First-principles data

Q: What does GGA-PBE give for CdZnSe2 (space group P3m1)?
A: The volume per atom is 27 Å^3/atom.

Measurements on SnTe (Fm-3m) find a density of 6.45 g/cm³ (298 K).
Task: estimate the GGA-PBEsol result for SnTe (space group R3m).
Answer: length of lattice vector a 4.449 Å, cell length c 10.89 Å, density ρ 6.573 g cm⁻³, mean distance to the closest neighbouring atom 3.135 Å and average nearest-neighbor distance around Sn (CN = 6) 3.145 Å

Task: estimate the GGA-PBE result for an AgAl(11-20) slab (space group P-6m2) (t_film = 5.9 Å).
Answer: calculated energy band gap 0.0 eV

Task: estimate the r2SCAN+rVV10 result for Ti2NbN3 (space group I4/mmm).
Answer: electronic density of states near the Fermi level (within about 0.2 eV) 0.428 states/eV per atom

Task: estimate the GGA-PBEsol result for the (010) surface of TiAl2 (space group Cmmm) (12.2 Å film).
Answer: E_vac − EF 4.3 eV

Task: estimate the rev-vdW-DF2 result for a nanosheet of rucklidgeite (PbBi2Te4) (2-layer slab).
Answer: electron affinity χ 4.6 eV

Task: estimate the GGA-PBEsol result for Al substituting for As in ThCr2Si2-type BaRh2As2 (space group I4/mmm) (1 in 10).
Answer: electronic density of states near the Fermi level (within about 0.4 eV) 0.594 states/eV per atom

Measurements on bulk GaP (zinc blende, F-43m) find a band gap of 2.34 eV (10 K).
Task: estimate the PBE0@PBE result for a zinc-blende GaP(110) slab (t_film = 11.7 Å).
Answer: calculated energy band gap 2.5 eV

Q: What does MACE-MPA-0 (machine-learned potential) give for TaNb3O8 (space group Cmmm)?
A: The Voigt–Reuss–Hill shear modulus is 75.37 GPa and the VRH Young's modulus is 204.6 GPa.

Q: What does SCAN give for a Fe2SbAsS2(001) slab (space group P-1) (t_film = 10.8 Å) (remark: doubtful: it includes the strain energy of another functional's geometry)?
A: The γ_surf is 1.1 J m⁻².

Q: What does GGA-PBE give for a Bi2O2Se(101) slab (space group I4/mmm) (t_film = 3.7 Å)?
A: The γ_surf is 0.3 J m⁻².

Q: What does HSE06 give for a neutral S vacancy in Ge2STe (space group R3m) (28-atom cell)?
A: The calculated maximum bandgap in the neighbourhood of the Fermi energy is 0.599 eV and the calculated occupied-unoccupied gap is 0.174 eV.